Computed values

rSCAN predicts that GdPt4In [F-43m] ((001) plane strained biaxially by -0.75%) has a net spin moment of 1.18 Bohr magnetons per atom.

DFT (PBE) predicts that bcc Ru has a volume per atom of 14.2 Å³ per atom. In experiments on Ru (P63/mmc), the volume is 13.57 Å³/atom (diffraction).

PBE+D3(BJ) gives MgZn3O4 [Amm2] ((010) plane strained biaxially by -3.6%) an electron effective mass of 0.24 m₀.

BLYP predicts that MnVO4 [Cmcm] has an electronic DOS in a window of about ±0.4 eV centered on the Fermi energy of 0.422 states/eV per atom, a spin polarization near the Fermi level of -68.40 % and a largest atomic spin magnetic moment of 1.992 μB.

DFT (PBEsol) gives Mg4TiSiO8 [F-43m] a stiffness matrix element C44 of 102.9 GPa, a Poisson's ratio (Voigt–Reuss–Hill average) of 0.267, a longitudinal wave velocity of the polycrystalline aggregate of 9.101 km/s, a speed of sound (shear waves, polycrystal) of 5.134 km/s and a θD^el of 789.8 K.

DFT (LDA) predicts that BaPbTi2O6 [I4mm] has an orientationally averaged effective hole mass (harmonic average) of 0.864 m₀.

MACE-MPA-0 (machine-learned potential) gives IrOS [Cmmm] an enthalpy of formation of -0.44 eV per atom.

PET-MAD-S 1.6 (machine-learned potential) gives Ge3Si3N8 [R3] ((0001) plane strained biaxially by -0.8%) a volume per atom of 10.2 Å³ per atom.

r²SCAN+rVV10 predicts that Nb4ZrN5 [Immm] has an electronic DOS in a window of about ±0.2 eV centered on the Fermi energy of 0.353 states/eV per atom.

DFT (PBE) gives PbGeSi14 [P-42m] an enthalpy of formation of 0.09 eV per atom.

DFT (r2SCAN) predicts that AsSb [Cmc21] (remark: doubtful) has an electronic DOS in a window of about ±0.2 eV centered on the Fermi energy of 0.068 states/eV per atom.

PBE+D3(BJ) gives ZrSSe [P3m1] a ρ_calc of 4.848 g/cm3, a nearest-neighbor distance averaged over all atoms of 2.598 angstrom, a unit-cell edge length a of 3.687 angstrom, a cell length c of 5.884 angstrom and a mean distance between the zirconium site and the 6 closest atoms of 2.622 angstrom.

DFT (PBE) gives rock-salt InN a ρ_calc of 8.197 g/cm3, a nearest-neighbor distance averaged over all atoms of 2.354 angstrom, a unit-cell edge length a of 4.708 angstrom and a mean distance between the nitrogen site and the 6 closest atoms of 2.354 angstrom. In experiments on InN (wurtzite, P63mc), the density is 6810 kg/m³ (300 K).

PET-OMAD-S (machine-learned potential) predicts that Ti2TaRu3 [P4/mmm] has a lowest Γ-point phonon frequency excluding acoustic modes (imaginary reported as negative) of 93.63 cm-1.

DFT (PBEsol) predicts that Li2TaNbSe6 [R-3] (remark: doubtful) has an electronic DOS in a window of about ±0.2 eV centered on the Fermi energy of 0.136 states/eV per atom.

r²SCAN+rVV10 predicts that wurtzite HgTe (relaxed from Cmc2_1) has a volume per atom of 35.0 Å³ per atom. In experiments on HgTe (F-43m), the volume is 33.50 Å³/atom (diffraction).